formula & space group & system & theory & remark & result & observed \\
\hline
trichromium silicide & Pm$\bar{3}$n, no. 223 & - & LDA & doubtful: it includes the strain energy of another functional's geometry & formation enthalpy -0.39 eV per atom & formation enthalpy = -141.5 kJ/mol (298 K) \\
yttrium ruthenium silicide (YRu$_{2}$Si$_{2}$) & I4/mmm, no. 139 & Hf dopant on an Y site (Hf$_\text{Y}$), on 1 of 5 sublattice sites & SevenNet-0 (machine-learned potential) & - & ΔE$_{sub}$ 0.77 eV & - \\
MnCoPtNi & Pmm2 & - & PBEsol & - & magnetic moment 1.49 μB/atom & - \\
MoSeTe & P$\bar{3}$m1, no. 164 & nanosheet, 3 ML & HSE06@PBE & - & computed bandgap 0.89 eV & - \\
MoSSe & Pm, no. 6 & nanosheet, 1-layer slab & PBE0@PBE & - & computed bandgap 2.92 eV & MoSSe (P3m1): optical gap = 1.68 eV (film, 1 layer, photoluminescence) \\
Sr$_{2}$Ca$_{2}$Sb$_{2}$O & Imm2, no. 44 & - & PBEsol & - & computed widest band gap in the vicinity of the Fermi level 0.782 eV; computed gap between the highest occupied and lowest unoccupied levels 0.782 eV & - \\
ordered Zr$_{0.5}$Ti$_{0.5}$NI & Pmm2, no. 25 & - & PBE+D3(BJ) & - & lattice parameter along the a axis 3.625 Å; b-axis length 4.009 Å; c-axis length 9.128 Å & - \\
TaSiC$_{2}$ & P6$_{3}$mc, no. 186 & In dopant on a Si site (In$_\text{Si}$), on 1 of 8 sublattice sites & LDA & doubtful: it includes the strain energy of another functional's geometry & ΔE$_{sub}$ 1.85 eV & - \\
FeGe2 & I4/mcm & (101) surface, 9.4 Å film & PBE & not the ground state & electronic density of states near the Fermi level (within about 0.2 eV) 0.526 states/eV per atom; spin polarisation in the vicinity of the Fermi level -32.25 %; maximum atom-resolved spin moment 1.793 μB & - \\
wurtzite cadmium telluride (11$\bar{2}$0) & P6$_{3}$mc, no. 186 & thickness t = 11.7 Å & PBE0@PBE & - & computed bandgap 2.75 eV & CdTe (P63mc): band gap = 1.47 eV (film, UV-Vis absorption) \\
magnesium zinc oxide (Mg$_{2}$ZnO$_{3}$) & I4/mmm, no. 139 & (0 0 1) face, thickness t = 19.0 Å & PBE & - & ionization potential (IP) 4.40 eV & - \\
SiGe & Cm & neutral Ge vacancy (next to 2 Ge and 2 Si), 30-atom cell & PBEsol & - & avg. 1NN radial relaxation around the defect (+ outward, − inward) -0.347 Å; largest host-atom relaxation distance 0.506 Å & - \\
ordered Sn$_{0.6}$Ge$_{0.4}$ & Cm, no. 8 & neutral Ge vacancy (V$_\text{Ge}$) (site 2 of 4), 30-atom supercell, Ge-rich conditions & LDA & doubtful: it includes the strain energy of another functional's geometry & formation energy 1.55 eV & - \\
L10 NiCu (1 1 0) & - & thickness t = 3.5 Å & PBEsol & - & surface energy per unit area 2.28 J/m2 & - \\
Mg-Au compound Mg$_{5}$Au & R32, no. 155 & (10$\bar{1}$0) face, thickness t = 9.3 Å & PBE & - & surface energy per unit area 0.65 J/m2 & - \\
ZrMo$_{3}$Se$_{3}$Te$_{5}$ & Pm, no. 6 & nanosheet, 1-layer slab & PBE+D3(BJ) & - & formation enthalpy -0.37 eV per atom & - \\
Mg2HgZnTe4 & R3m & (11-20) surface, 11.4 Å film & PET-MAD-S 1.6 (machine-learned potential) & - & surface energy per unit area 0.31 J/m2 & - \\
stishovite (silica) & - & neutral Si vacancy (V$_\text{Si}$), supercell of 24 atoms & r²SCAN & doubtful: the moment doesn't fit the electron count, so bands are partly filled on this k-mesh & net spin magnetisation per cell 3.861 μB; maximum atom-resolved spin moment 0.507 μB & - \\
ordered Ta$_{0.5}$Nb$_{0.5}$Ru (1 1 0) & P4/mmm, no. 123 & thickness t = 8.6 Å & rVV10 & doubtful: it includes the strain energy of another functional's geometry & surface energy per unit area 2.55 J/m2 & - \\
Ni-Ti compound NiTi$_{2}$ & Fm$\bar{3}$m, no. 225 & (1 1 1) face, thickness t = 6.7 Å & PBEsol & - & surface energy per unit area 1.62 J/m2 & - \\
ordered Hg$_{0.5}$Zn$_{0.5}$O & P3m1, no. 156 & N dopant on an O site (N$_\text{O}$) (4-fold site), on 1 of 18 sublattice sites & PBEsol & - & ΔE$_{sub}$ 3.74 eV & - \\
B11 ZrAg (0 0 1) & P4/nmm, no. 129 & thickness t = 6.5 Å & r²SCAN & - & electronic density of states near the Fermi level (within about 0.2 eV) 1.953 states/eV per atom & - \\
Ba$_{2}$ZnAsBi & Ima2, no. 46 & - & PBE & - & lattice parameter along the a axis 6.932 Å; b-axis length 7.161 Å; c-axis length 14.04 Å; theoretical density 5.946 g/cm³; average nearest-neighbor distance 2.970 Å; mean nearest-neighbour (NN) distance of arsenic for a coordination number of 2 2.612 Å & - \\
Li-Au compound Li$_{3}$Au & Fm$\bar{3}$m, no. 225 & - & MACE-MPA-0 (machine-learned potential) & - & formation enthalpy -0.40 eV per atom & - \\